r2SCAN gives Sc3Cu2Hg (P4/mmm) a density of 6.955 g/cm³, a mean distance to the nearest neighbour of 2.847 Å, a lattice constant a of 3.284 Å, a lattice constant c of 10.24 Å and a mean distance from the Hg site to its 8 nearest neighbours of 3.028 Å. LDA predicts that Ba1 Mo2 O4 (Imma) has a largest spin moment on one atom of 1.441 μB. LDA predicts that cubic perovskite SrTiO3 (sheared by +1.5% between the [001] and [110] axes) has a calculated smallest direct gap of 2.110 eV. In experiments on unstrained SrTiO3 (Pm-3m), the smallest direct gap is 3.74 eV (photoelectrolysis quantum efficiency). PBEsol predicts that Bi1 Na1 O6 Ti2 (R3) ((0001) plane strained biaxially by +2.4%) has a volume of 12.0 Å³ per atom. PBEsol predicts that Pb4 S1 Se2 Te1 (R3m) (ordered R3m structure with 20% unlike-atom pairs) has a volume of 28.9 Å³ per atom. GW (G0W0 from r2SCAN) predicts that Cs2SrSnGeTe4 (Cm) (on the lattice of Cs2SrSnGeSe4) has a calculated smallest direct gap of 1.663 eV. PBEsol gives Fe1 O4 Pt1 (Imm2) a density of 8.977 g/cm³, a mean distance to the nearest neighbour of 1.876 Å, a lattice constant a of 6.226 Å, a lattice constant b of 6.226 Å, a lattice constant c of 6.011 Å and a mean distance from the Pt site to its 6 nearest neighbours of 1.965 Å. MN15-L gives Co5 Ni3 (Cmmm) a calculated band gap of 0.00 eV. r2SCAN gives In1 Se2 Y1 (C2/c) a mean distance from the Y site to its 2 nearest neighbours of 3.026 Å. LDA gives Ba2 O9 Pb1 Sc1 Ti2 (P-3m1) a density of states within about 0.4 eV of the Fermi level of 0.555 states/eV per atom. PBEsol gives Au3 In2 (R-3m) a volume of 21.5 Å³ per atom. r2SCAN predicts that Hg1 S1 (P3m1) has a formation energy of -0.23 eV per atom. Experiment gives Hg1 S1 (P3121) a formation enthalpy of -58.2 kJ/mol (298 K, red form). LDA predicts that Ta1 W7 (P4/mmm) has a calculated band gap of 0.00 eV. PBEsol+DMFT gives Ca6 Cr2 O1 (Fm-3m) (remark: not the ground state) a largest lasting moment of a d shell in the paramagnet of 4.883 μB and a largest instantaneous moment of a d shell of 4.896 μB. PBEsol predicts that SrCaNi4F12 (C2/m) has a calculated band gap of 1.46 eV. r2SCAN+D3(BJ) gives C4H10F4GeS2 (P2_1/c) (under 4.5 GPa pressure) a longest distance from C to its first shell of neighbours of 1.088 Å and a change in volume of -14.15 %. HSE06+D3 gives C16H11N3 (P-1) (under 1 GPa pressure) a lattice constant a of 8.332 Å, a lattice constant b of 8.446 Å, a lattice constant c of 8.733 Å, a density of 1.491 g/cm³, a mean distance to the nearest neighbour of 1.158 Å and a shortest distance from H to its first shell of neighbours of 1.077 Å. r2SCAN predicts that Al1 As1 In4 Sb4 (R3m) has a volume of 32.7 Å³ per atom. LDA gives a nanosheet of Pt2 S1 Se3 (remark: doubtful) an ionization potential of 6.18 eV. rVV10 gives Pt3 Se5 Te3 V1 (P3m1) a density of states within about 0.4 eV of the Fermi level of 0.432 states/eV per atom, a spin polarisation near the Fermi level of 46.71 % and a largest spin moment on one atom of 1.713 μB. vdW-DF-C09 gives LaCdGa2Al4 (P4/mmm) a density of states within about 0.2 eV of the Fermi level of 0.368 states/eV per atom. PBEsol predicts that Be1 S1 Se2 Zn2 (Imm2) has a mean electron effective mass of 0.17 electron masses. rev-vdW-DF2 gives Al2 S4 Te1 (C2/m) a mean electron effective mass of 0.38 electron masses. BEEF-vdW predicts that Rh1 Ta5 (Cmmm) has a density of states within about 0.2 eV of the Fermi level of 0.770 states/eV per atom. r2SCAN predicts that Co4 Ir2 Mo1 W1 (Amm2) (remark: doubtful) has a volume of 12.7 Å³ per atom. r2SCAN+D3(BJ) predicts that orthorhombic Ba2In2O5 (+2% axial strain in the [010] direction) has a calculated smallest direct gap of 1.403 eV. Experiment gives Ba2In2O5 (Ima2) an optical gap of 2.94 eV (at an unstated temperature, by diffuse reflectance spectroscopy, on a polycrystal). r2SCAN predicts that Ni5 V1 (C2/m) (in the unit cell of NbNi5) has a mean distance to the nearest neighbour of 2.505 Å and a mean distance from the V site to its 12 nearest neighbours of 2.531 Å. HSE06 predicts that As1 Ga1 In1 P1 (Pmm2) has a longest distance from In to its first shell of neighbours of 2.605 Å. optB88-vdW predicts that Al3 Au2 Zn1 (Pn-3m) has a formation energy of -0.40 eV per atom. PBEsol predicts that F1 S1 Sm1 (P4/nmm) (under 16 GPa pressure) has a net magnetic moment of 1.67 μB per atom. PBEsol gives Hf2Zr2RuRh3 (Cm) a density of states within about 0.4 eV of the Fermi level of 0.499 states/eV per atom and an energy relative to the Amm2 order with 40% unlike pairs of 14.46 meV/atom. PBEsol predicts that Co1 F6 Ga1 (R-3) (under 5 GPa pressure) has a volume of 10.7 Å³ per atom.